Computed values

F8Ni2Pt, (001) slab, thickness ≈ 8 Å, indices referred to the ordered cell
functional: EV93
remark: not the ground state
net spin moment: 0.36 μB per atom

Fe2O6SrZr (010) (Pmn2_1), thickness t = 11.0 Å
functional: DFT-HSE06
remark: not the ground state; doubtful: the cells may be in different spin or electronic states, so their differences needn't come from the stated change
net spin moment: 0.80 μB per atom

GeMn2, (10-10) slab, t ≈ 14 Å, outermost Mn atoms replaced with Fe
functional: DFT-r2SCAN
net spin moment: 2.08 μB per atom

tetragonal CeNbO4
functional: TASK
net spin moment: 0.17 μB per atom

CrF6Ta (P4/mmm)
functional: DFT-PBEsol
net spin moment: 0.29 μB per atom

F4Ir (Fdd2)
functional: DFT-PBEsol
net spin moment: 0.20 μB per atom

CrIr6Pd (P4/mmm)
functional: DFT-PBEsol
remark: doubtful
net spin moment: 0.04 μB per atom

HfN4U3 (Pm-3m)
functional: DFT (LDA)
net spin moment: 0.26 μB per atom

Co2FeNi (11-20) (R3m), thickness t = 7.4 Å
functional: DFT-HSE06
remark: doubtful: the run may have ended in a false, metastable or unconverged electronic or spin state
net spin moment: 1.92 μB per atom

Y2CoAl (P4/mmm)
functional: WC
net spin moment: 0.17 μB per atom

Mn3N2, (101) slab, t ≈ 11 Å, outermost Mn atoms replaced with Cd
functional: DFT-HSE06
net spin moment: 1.61 μB per atom

CoNdSb2 (100) (P4/nmm), thickness t = 4.3 Å
functional: DFT-PBEsol
remark: doubtful: the cells may be in different spin or electronic states, so their differences needn't come from the stated change
net spin moment: 0.73 μB per atom

Fe3Ni (0001) (R-3m), thickness t = 6.5 Å
functional: DFT-PBEsol
net spin moment: 2.17 μB per atom

Br2Cl4Rb2Ru (100) (I4/mmm), thickness t = 7.1 Å
functional: DFT-HSE06
net spin moment: 0.22 μB per atom

Ca3Co4Ga2 (C2/m)
functional: DFT-r2SCAN
net spin moment: 0.44 μB per atom

Cr3Ru4V (Im-3m)
functional: DFT (LDA)
net spin moment: 0.70 μB per atom

BCePt3 (Pm-3m)
functional: DFT-r2SCAN
net spin moment: 0.10 μB per atom

Co5Fe3Ni2 (Cm)
functional: DFT-PBEsol
net spin moment: 1.64 μB per atom

CrRhTi2 (110) (P4/mmm), thickness t = 6.4 Å
functional: DFT (LDA)
net spin moment: 0.29 μB per atom

Al3Co2 (R-3m)
functional: r2SCAN+rVV10
net spin moment: 0.38 μB per atom

SrPbCrReO6 (F-43m)
functional: DFT-PBEsol
remark: doubtful
net spin moment: 0.10 μB per atom

Co4Hf5Zn (P4/mmm)
functional: HISS
net spin moment: 0.40 μB per atom

Au2Si2Sm (100) (I4/mmm), thickness t = 4.3 Å
functional: HSE12s
net spin moment: 1.29 μB per atom

AsSU (100) (P4/nmm), thickness t = 7.6 Å
functional: HISS
net spin moment: 0.80 μB per atom

BaNbO6Rh (P312)
functional: DFT-HSE06
net spin moment: 0.22 μB per atom

CoRuV2 (P4/mmm)
functional: LDA (VWN)
net spin moment: 0.57 μB per atom

Au4Fe, (101) slab, ~8 Å slab cut parallel to the {551} planes of the cubic parent structure
functional: DFT-PBEsol
net spin moment: 0.63 μB per atom

TiPd4Ni3Ge4 (P-42m), (001) surface, 12.8 Å film
functional: DFT-PBEsol
net spin moment: 0.02 μB per atom

FeNi2 (I4_1/amd)
functional: DFT-PBEsol
net spin moment: 1.30 μB per atom
lab value: FeNi2 (alloy, Fm-3m): saturation moment per atom = 1.444 μB (2 K, SQUID)

RuAg6Pd2 (Immm)
functional: DFT-r2SCAN
net spin moment: 0.29 μB per atom

PrRh2Si2 (I4/mmm)
functional: DFT-PBEsol
net spin moment: 0.41 μB per atom

AlCoIrMg (110) (F-43m), thickness t = 4.2 Å
functional: DFT-PBEsol
net spin moment: 0.43 μB per atom